Experimentally, undoped PbS (rock salt) has a band gap of 0.4 eV (end member of PbS-SrS alloy series). We ran DFT-PBEsol on the neutral lead vacancy (VPb) in lead(II) sulfide (PbS) [#139] (biaxial ε∥ = +2.25% on (001), 32 atoms/cell) and found that its calculated widest band gap in the vicinity of the Fermi level is 0.475 eV and its calculated E_LUMO − E_HOMO is 0.000 eV. We ran MACE-MPA-0 (machine-learned potential) on neutral antisite lead on the bismuth sublattice (PbBi) (site 1 of 2) in kochkarite (PbBi₄Te₇) [#164] (36-atom host supercell, chemical potentials taken from the elemental phases) (remark: doubtful: it includes the strain energy of another functional's geometry) and found that its E_f is -0.16 eV. When a (110)-oriented SnGeTe₂ surface [#123] (6.1-Å-thick slab) is calculated with DFT-PBEsol, the average nearest-neighbour interatomic distance is 2.779 angstrom, the slab thickness between the outermost nuclei is 3.229 angstrom and the shortest interatomic distance is 2.677 angstrom. When C substituting for N (next to 1 Nb and 1 Ta) in Ta3NbN4O4 [Cm] (8.33% C) is calculated with DFT-PBEsol, the cell spin magnetic moment is 1 μ_B and the maximum site-projected spin moment is 0.298 μ_B. We ran DFT-PBE on N substituting for O in cubic SrZrO3 [Pm-3m] (16.7% N) and found that its cell spin magnetic moment is 1 μ_B and its maximum site-projected spin moment is 0.590 μ_B. We ran DFT-PBE on a (11-20)-oriented GaAlAsSb surface [#156] (6.2-Å-thick slab) and found that its ionisation energy is 5.04 eV. When Cl substituting for C (next to 5 Ta) in Ta3NbC4 [P-6m2] (1 in 16) is calculated with DFT-PBE, the substitution energy E_sub is 3.12 eV. When MgPbSSe [#160] is calculated with DFT-PBEsol (remark: doubtful: it includes the strain energy of another functional's geometry), the formation energy is -0.89 eV atom⁻¹. We ran DFT-PBE on Ir₃Ni₂PtCu₃ [#157] and found that its DOS within ~0.4 eV of EF is 1.148 states/eV per atom, its spin polarisation near the Fermi level is -15.44 %, its maximum site-projected spin moment is 0.615 μ_B and its mixing energy relative to IrNiCu and IrPtCu in the P3m1 structure is -20.16 meV per atom. When Ba₄Zr₂HfPbO₁₂ [#139] is calculated with DFT-PBE, the calculated electronic band gap is 2.31 eV. When a (001) slab of hafnium titanate (HfTiO₄) [#13] (7.7-Å-thick slab) is calculated with DFT-HSE06, the EA is 3.30 eV. We ran LAK on a (110)-oriented rock-salt calcium telluride surface (8.9-Å-thick slab) (remark: doubtful: it includes the strain energy of another functional's geometry) and found that its E_surf is 0.63 J/m². We ran PET-OMat-S (machine-learned potential) on a neutral C vacancy in α-Ta2C [P-3m1] (27-atom cell, C-rich) and found that its E_f is 2.82 eV. When LiCaGaAs₂ [#156] is calculated with PET-MAD-S 1.6 (machine-learned potential), the V/N is 21.3 Å^3/atom. When the (100) surface of Ga2AlSb3 [Imm2] (6.6 Å film) is calculated with DFT-PBE, the E_surf is 0.51 J/m². When NaLiS [#216] is calculated with SevenNet-0 (machine-learned potential), the V/N is 20.2 Å^3/atom. We ran DFT-PBEsol on palladium at the platinum position (PdPt) (10-fold site) in PtNi₃GeSi [#156] (doped with 25% palladium) and found that its unit-cell parameter a is 3.944 angstrom, its lattice constant c is 11.04 angstrom, its doped-site bond distance d_avg, averaged over the 10 nearest neighbours is 2.525 angstrom and its relative change in volume per atom is -0.644 %. When Na₂SbPN₄ [#82] is calculated with DFT (LDA), the CBM effective mass is 0.42 m₀. When a neutral Zn-on-Te antisite (site 5 of 6) in CdHgZn4Te6 [P3m1] (36-atom cell, from the pure elements) is calculated with PET-OMat-S (machine-learned potential), the E_f is 2.06 eV. We ran DFT-PBE on a (110)-oriented NaLiGaH₂ surface [#107] (8.5-Å-thick slab) and found that its DOS within ~0.2 eV of EF is 0.104 states/eV per atom. We ran SCAN on arsenic at the silicon position (AsSi) (site 3 of 6) in TaMoPt₄Si₆ [#6] (1 out of 12) and found that its DOS within ~0.4 eV of EF is 0.223 states/eV per atom. When a (110)-oriented fct CoPt surface (3.8-Å-thick slab) is calculated with DFT-PBEsol, the DOS within ~0.2 eV of EF is 1.511 states/eV per atom, the spin polarisation near the Fermi level is -78.00 % and the maximum site-projected spin moment is 2.077 μ_B. When LaLuB12 [Fm-3m] is calculated with DFT-r2SCAN, the formation energy is -0.48 eV atom⁻¹. We ran PBE+D3(BJ) on a 2D sheet of BiSb₃Se₄Te₂ [#6] (2-layer slab) and found that its direction-averaged hole mass mh (harmonic mean) is 0.276 m₀. We ran PET-OMat-S (machine-learned potential) on a (11-20)-oriented BaYbPBr surface [#160] (4.4-Å-thick slab) and found that its E_surf is 0.48 J/m². We ran DFT (LDA) on the (100) surface of Fe2ZrSi2 [I4/mmm] (3.8 Å film) (remark: doubtful) and found that its work function is 4.81 eV. When nitrogen at the germanium position (NGe) in Si₄GeC₃ [#215] (doped with 25% nitrogen) is calculated with PBE+D3(BJ), the DOS within ~0.4 eV of EF is 0.050 states/eV per atom. When SbGa₂P₂As [#44] is calculated with DFT-PBE, the DOS within ~0.2 eV of EF is 0.156 states/eV per atom. We ran DFT-PBE on a (110)-oriented CsTlClI surface [#99] (3.5-Å-thick slab) and found that its E_surf is 0.09 J/m². We ran DFT-PBE on a (101)-oriented SrNi₂Ge₂ surface [#139] (11.5-Å-thick slab) and found that its DOS within ~0.2 eV of EF is 0.665 states/eV per atom. When a 2D sheet of Bi₂Sb₂SeTe₅ is calculated with SCAN, the ionisation energy is 5.32 eV. When MgGeO3 (C2/c) is measured, the volume is 10.88 Å³/atom (293 K, diffraction). When clinopyroxene magnesium metagermanate is calculated with rigid-ion Morse (force field), the V/N is 11.6 Å^3/atom.